Task: estimate the DFT-PBEsol result for alpha-Si3N4 (P31c) (-1% (0001) biaxial strain).
Answer: hole effective mass (harmonic mean over directions) 1.443 m_0, strain energy per atom 3.261 meV per atom and mean biaxial stress (tension positive) -4.824 GPa

Task: estimate the PET-MAD-S 1.6 (machine-learned potential) result for CsSrF3 (Pm-3m).
Answer: ΔH_f -3.71 eV per atom

Task: estimate the HSE06@PBE result for 4H-ZnS (-0.8% (0001) biaxial strain).
Answer: calculated minimum direct energy gap 3.206 eV
Measurements on unstrained ZnS (4H, P63mc) find a band gap of 3.85 eV.

Q: What does PET-OMat-S (machine-learned potential) give for TaCrN2 (P3m1)?
A: The compression modulus is 203 GPa.

Q: What does PBE0@PBE give for Sn2Si3 (Cm) (+2% (001) biaxial strain, out-of-plane dimension fixed) (remark: doubtful: the step to a band edge, which was taken from another method's bands, may not hold here)?
A: The calculated minimum direct energy gap is 1.388 eV.

Task: estimate the hybrid DFT (HSE06) result for a sheet of Ge4SSeTe2 (remark: doubtful).
Answer: electron affinity 3.63 eV

Task: estimate the PBE+D3 result for CsSrI3 (Pm-3m) (remark: doubtful).
Answer: hole effective mass (harmonic mean over directions) 1.213 m_0

Task: estimate the SevenNet-l3i5 (machine-learned potential) result for NbW6MoPt4 (Pm).
Answer: mean atomic volume 16.1 Å³ per atom

Task: estimate the DFT (r2SCAN) result for RuCoPt2Si8 (P2/m) (at p = 2.5 GPa).
Answer: average DOS within approximately ±0.4 eV of the Fermi level 0.264 states/eV per atom

Q: What does PET-OMat-S (machine-learned potential) give for Hf2Si4CGe5 (P3m1)?
A: The lowest ω_opt(Γ) (< 0 if imaginary) is 14.92 cm⁻¹.

Task: estimate the DFT-PBEsol result for PbSnHf2O6 (P4/mmm).
Answer: mean atomic volume 13.9 Å³ per atom

Q: What does DFT-PBEsol give for CuPt-type InGaP2 (at p = 4.5 GPa)?
A: The volumetric strain is -5.287 %.

Q: What does DFT-PBEsol give for Ge9Sn (Imm2)?
A: The ρ is 5.337 g/cc, the mean NN distance is 2.477 Å, the unit-cell parameter a is 4.081 Å, the cell length b is 20.41 Å, the cell length c is 5.770 Å and the avg. NN distance at the Sn site (4 neighbors) is 2.612 Å.

Q: What does DFT-PBE give for Zn2HfSnO6 (R3) (-1% biaxial strain in the (0001) plane)?
A: The mean atomic volume is 11.8 Å³ per atom.

Q: What does DFT-PBE give for VGe3 (Pm-3n)?
A: The average DOS within approximately ±0.2 eV of the Fermi level is 0.566 states/eV per atom, the spin polarisation of the electronic states near the Fermi level is -34.66 % and the largest local spin magnetic moment μ_spin is 1.453 μ_B.

Task: estimate the PET-OMAD-S (machine-learned potential) result for zincblende CdS (uniaxial [001] strain of +3%).
Answer: strain energy per atom 2.004 meV per atom and axial stress under uniaxial loading (tensile positive) 0.900 GPa

Q: What does DFT (r2SCAN) give for Nb3W3C2N4 (Cm) (+0.75% (001) biaxial strain)?
A: The maximum first-shell N–neighbour separation r_max is 2.264 Å and the ε_zz (z normal to the (001) plane) is -0.470 %.

Q: What does r2SCAN+rVV10 give for SiC (P-6m2) (uniaxial [1-100] strain of +1%)?
A: The calculated minimum direct energy gap is 2.199 eV.
Measurements on unstrained SiC (cubic, F-43m) find a smallest direct gap of 6.0 eV (300 K).

Task: estimate the DFT-PBE result for KLiTa2O6 (R32) (remark: doubtful: it includes the strain energy of another functional's geometry).
Answer: ΔH_f -2.71 eV per atom

Q: What does DFT-PBEsol give for CdHgTe2 (P3m1) (uniaxial [11-20] strain of -3%)?
A: The mean atomic volume is 33.9 Å³ per atom.

Task: estimate the MACE-MPA-0+D3(BJ) (machine-learned potential) result for elpasolite K2NaAlF6.
Answer: mean atomic volume 13.6 Å³ per atom
Measurements on K2NaAlF6 (Fm-3m) find a volume of 13.36 Å³/atom (diffraction).

Q: What does MACE-MPA-0 (machine-learned potential) give for RbCuVN2 (P-4m2)?
A: The ΔH_f is -0.26 eV per atom.

Task: estimate the revPBE result for B2 AuCd (+2.4% (001) biaxial strain, out-of-plane dimension fixed).
Answer: lowest ω_opt(Γ) (< 0 if imaginary) 100.7 cm⁻¹

Task: estimate the DFT-PBE result for In3AlO6 (R3).
Answer: calculated energy band gap 1.56 eV

Q: What does DFT (r2SCAN) give for ScGaAl2S6 (R3)?
A: The ρ is 3.252 g/cc, the mean NN distance is 2.402 Å, the unit-cell parameter a is 6.184 Å, the cell length c is 16.70 Å and the avg. NN distance at the S site (4 neighbors) is 2.474 Å.

Task: estimate the GFN1-xTB (tight binding) result for In4As3P (P-43m) (+2.25% uniaxial deformation along [001], cell otherwise fixed).
Answer: strain energy per atom 3.039 meV per atom and axial stress under uniaxial loading (tensile positive) 1.546 GPa

Q: What does DFT (r2SCAN) give for a 2D form of Zr2Se3S3 (remark: doubtful)?
A: The electron affinity is 5.11 eV.

Q: What does PET-OMAD-S (machine-learned potential) give for YIn3N4 (Pm-3m)?
A: The mean atomic volume is 13.1 Å³ per atom.

Q: What does WC give for NaNbO3 (Amm2) (uniaxial [010] strain of -2%)?
A: The electron effective mass m* is 0.48 m_0.

Task: estimate the DFT (LDA) result for 1T-TaS2.
Answer: mean atomic volume 17.8 Å³ per atom
As measured, TaS2 (Fmm2) has a volume of 35.06 Å³/atom (diffraction).

Q: What does DFT (r2SCAN) give for Ga2AsBi (P-4m2) (at p = 2 GPa)?
A: The calculated energy band gap is 0.00 eV.

Task: estimate the DFT (LDA) result for MgGeN2 (P3m1) (-2.25% (0001) biaxial strain).
Answer: calculated minimum direct energy gap 0.605 eV
Experiment gives MgGeN2 (Pna21) a band gap of 4.28 eV (film, optical transmittance).